How well do first-principles methods describe Sc7Cl10 (C2/m)?

Volume
- calculated, r2SCAN: 24.44 Å³/atom
- calculated, SevenNet-l3i5 (machine-learned potential): 26.32 Å³/atom
- calculated, PBEsol: 23.58 Å³/atom
- measured: 23.71 Å³/atom (diffraction)